Simulation summary

crystal	space group	system	measured	method	remark	result
ScGe2TaO6	Fm-3m, cubic	under 3 GPa pressure	-	r2SCAN	doubtful	hole effective mass (harmonic mean over directions) 1.564 m_e
NaMnBi	P4/nmm	+0.75% biaxial strain in the (110) plane	unstrained NaMnBi (P4/nmm): ordered moment 4.5 μB (for Mn, give or take 0.1, at 16 K, by neutron diffraction)	LDA	-	hole effective mass (harmonic mean over directions) 0.248 m_e; maximum site-projected spin moment 3.723 Bohr magnetons